DFT results

B1 In1 P1 Sb1 [P3m1]; HSE03; volume per atom: 21.7 Å³ per atom
Co2 Ge2 Ti3 Zr1 [Pm]; r2SCAN; volume per atom: 15.5 Å³ per atom
Al1 Be2 Ga1 N6 Si2 [P1]; LDA; volume per atom: 9.1 Å³ per atom
As1 Ca2 Mg1 P1 [Cmc2₁]; PBEsol; volume per atom: 23.9 Å³ per atom
Ge1 Mn4 Si3 [R3]; r2SCAN (remark: doubtful); volume per atom: 12.2 Å³ per atom
Al2 Hf1 In2 Ti3 [I4mm]; r²SCAN+rVV10+SOC; volume per atom: 17.9 Å³ per atom
Pt1 U1 [R3̄m]; PBEsol; volume per atom: 17.9 Å³ per atom; vs measured: Pt1 U1 (Cmcm): volume 21.93 Å³/atom (diffraction)
Mn1 Ni1 Sn1 [P6₃/mmc]; PET-OMat-S (machine-learned potential); volume per atom: 15.2 Å³ per atom